Computed values

Formula, Symmetry, Case, Theory, Remark, Result, expt.
InGa2AlAs4, R3m, at the lattice parameters of InGa2AlP4, r2SCAN, -, avg. NN distance rNN 2.396 Å; average of the 4 shortest interatomic distances from the As site 2.416 Å, -
Sn4Si4C5Ge3, P3m1, -1.2% biaxial strain in the (0001) plane, rev-vdW-DF2, -, lattice strain perpendicular to the (0001) planes 0.425 %, -
LaY5Al2O12, Cm, [001]–[010] shear strain: +2.25%, LDA, -, theoretical direct band gap 4.477 eV, -
Cd2PI, R3m, uniaxially strained by +1% along [1-100], PET-OMat-S (machine-learned potential), -, strain energy Es 0.438 meV per atom; axial stress under uniaxial loading (tensile positive) 0.418 GPa, -
ordered Sn0.5Si0.5O2, Cmmm, at a pressure of 4 GPa, PBEsol, -, V/N 10 Å3/atom, -
NaCu3Ru2S6, C2/m, -, PET-OMat-S (machine-learned potential), -, wavenumber of the lowest-lying optical phonon at the Brillouin zone centre (negative if imaginary) -30.84 cm-1, -
rutile NiF2, P42/mnm, -, PBEsol, -, largest atomic spin magnetic moment 1.613 Bohr magnetons, "ordered moment = 2 μB (tetragonal, for Ni, 23 K)"
CoRu, P4/mmm, -, r2SCAN, -, DOS within ~0.2 eV of EF 1.197 states/eV per atom; average Fermi velocity 4.064 10⁵ m/s; spin polarization around the Fermi energy -16.18 %; largest atomic spin magnetic moment 1.385 Bohr magnetons, -
Hg2Zn2S3Se, P3m1, -, LDA, -, formation energy per atom -0.5 eV atom⁻¹, -
K2HF, P4/mmm, ε_biax = +2% in the (110) plane, WC, -, effective mass of electrons 0.74 mₑ, -
NiCuSe2S2, P2/m, uniaxially strained by +1.5% along [001], PBE, -, V/N 18 Å3/atom, -
hexagonal diamond Si, P63/mmc, uniaxially strained by -1% along [1-100], LDA, -, strain energy Es 1.085 meV per atom; axial stress under uniaxial loading (tensile positive) -1.776 GPa, -
RuW2NbO8, Cmmm, -, PET-MAD-S 1.6 (machine-learned potential), -, V/N 11 Å3/atom, -
Ni3Cu4, C2/m, "+1.5% strain along the [010] axis, no transverse cell relaxation", PBE, -, largest atomic spin magnetic moment 0.201 Bohr magnetons, -
Mg3CuZn2O6, P3m1, -, MACE-MPA-0 (machine-learned potential), -, C44 36.25 GPa, -
W3ReO12, P4/mmm, -, SevenNet-l3i5 (machine-learned potential), without LO-TO splitting, highest optical phonon frequency at Γ 976 cm-1, -
ordered Ge0.25Si0.75, P-4m2, -, GFN1-xTB (tight binding), -, V/N 23 Å3/atom, -
K2TaNbO6, P4/mmm, -, r2SCAN, doubtful, avg. NN distance rNN 2.162 Å; c lattice constant 7.993 Å; shortest Nb–X distance (X any atom) 1.997 Å, -
Rb4SnS4, P-43m, -, PBE, -, V/N 35 Å3/atom, "Rb4SnS4 (P-43n): volume = 33.81 Å³/atom (294 K, diffraction)"
In2Ga3Al3N8, Pm, -, PBEsol+D3(BJ), -, reciprocal of the direction-averaged inverse hole effective mass 0.593 mₑ, -
BaPbHf2O6, P4/mmm, ε_biax = -1.5% in the (001) plane, LDA, -, theoretical E_gap 3.3 eV, -
TiTaO4, Cmmm, -, PBE, -, V/N 11 Å3/atom, -
Ta2Nb4Se15, Cm, -, rSCAN, doubtful: the gap is so narrow that the bands may be inverted, effective mass of electrons 0.59 mₑ, -
SnSe, -, sheet, PBEsol, -, electron affinity 3.5 eV, -
ordered W0.5Mo0.5S2, -, "two-dimensional structure, uniaxially strained by +1% along a shortest lattice vector", MACE-MPA-0 (machine-learned potential), -, strain energy Es 1.298 meV per atom; 2D uniaxial stress σ (positive in tension) 1.403 N/m, -
rock-salt AlN, -, -, PBE+D3(BJ), -, V/N 8 Å3/atom, AlN (P63mc): volume = 10.43 Å³/atom (diffraction)
In2PSb, P4/mmm, -, PBEsol, -, formation energy per atom 0.1 eV atom⁻¹, -
AuIn5S8, F-43m, at the lattice parameters of AgIn5S8, PBEsol, doubtful, DOS within ~0.4 eV of EF 0.054 states/eV per atom, -
Ge3C2, R3m, -, rev-vdW-DF2, -, DOS within ~0.2 eV of EF 0.186 states/eV per atom, -
hexagonal GeSb4Te7, -, -, rev-vdW-DF2, -, V/N 32 Å3/atom, -
NaLiNb2O6, R3, ε_biax = +2% in the (11-20) plane, HSE06@PBE, -, theoretical E_gap 5.0 eV, -
wurtzite CdSe, P63mc, -, PBEsol, -, V/N 28 Å3/atom, volume = 28.05 Å³/atom (diffraction)